Calculated properties

Calculations on the (010) surface of BaNCSCl (P21/m) (4.6 Å film) with PBE0@PBE yield a computed E_gap of 6.09 eV.

Calculations on a (11-20)-oriented SnSiGe₂ surface (R3m) (6.3 Å film, hydrogen-capped) with PBE yield a computed E_gap of 1.20 eV.

With PBE, we obtain for VNbO5 (P2/m) a computed E_gap of 1.02 eV.

Calculations on HfSn2Se6 (C2/m) with PBEsol yield a computed E_gap of 0.00 eV.

With HSE06, we obtain for a two-dimensional crystal of Bi₂Te₃ (R-3m) (3 layers) a computed E_gap of 0.76 eV. Measurements on Bi2Te3 (R-3m) find a band gap of 0.1 eV (film, 2 layers, Scanning tunnelling spectroscopy).

With LDA, we obtain for the (100) surface of CoNiSi2 (P21) (8.8 Å film) a computed E_gap of 0.00 eV.

With HSE06@PBE, we obtain for the (11-20) surface of MgHg2S3 (P3m1) (4.1 Å film) a computed E_gap of 2.75 eV.

Calculations on Ba₆HfTiO₁₀ (I-42m) with PBE0 yield a computed E_gap of 4.88 eV.

With PBE0@PBE, we obtain for the (11-20) surface of NaAlSSe (R3m) (9.0 Å film) a computed E_gap of 3.64 eV.

With r2SCAN, we obtain for a (110)-oriented AgPAsI surface (Pmm2) (11.0 Å film) (remark: doubtful: so small a gap may close between the k-points) a computed E_gap of 0.02 eV.

With HSEsol, we obtain for a film with its surfaces parallel to the (11-20) planes of Ga₂PSb (about 8 Å thick, with As for the outermost Sb) a computed E_gap of 1.81 eV.

Calculations on GaBAl₆N₈ (Cm) with RPBE+D3 yield a computed E_gap of 3.72 eV.

Calculations on a (11-20)-oriented In₂GaAlN₄ surface (P3m1) (8.4 Å film) with HSE06@PBE yield a computed E_gap of 1.77 eV.

Calculations on zircon-type HfSiO₄ with PBEsol0 yield a computed E_gap of 7.89 eV. Experimentally, HfSiO4 (amorphous) has a band gap of 6.0 eV.

With PW91, we obtain for a (110)-oriented zinc-blende CdS surface (F-43m) (8.4 Å film) a computed E_gap of 1.67 eV. In the lab, bulk CdS (cubic, F-43m) shows a band gap of 2.5 eV (direct).

Calculations on a (010)-oriented Pb₂O₃ surface (Cmcm) (16.6 Å film) with PBEsol yield a computed E_gap of 1.12 eV.